orthorhombic BS in Fmm2, orthorhombic; rVV10 (remark: without LO-TO splitting); highest Γ-point phonon frequency 982 cm⁻¹; vs experiment: BS (rhombohedral layered r-BS, R-3m): highest zone-centre phonon = 1041 cm⁻¹ (powder, Raman scattering)
cubic PdVSb in F-43m, cubic, pressurized to 2.5 GPa; MACE-MPA-0 (machine-learned potential) (remark: without LO-TO splitting); highest Γ-point phonon frequency 182 cm⁻¹
monoclinic TaRbSCl<sub>4</sub> in C2, monoclinic, under biaxial strain of +1% in the (010) plane; DFT (r2SCAN) (remark: without LO-TO splitting); highest Γ-point phonon frequency 499 cm⁻¹
orthorhombic YMgNO in Pmc2<sub>1</sub>, orthorhombic; SevenNet-0 (machine-learned potential) (remark: without LO-TO splitting); highest Γ-point phonon frequency 498 cm⁻¹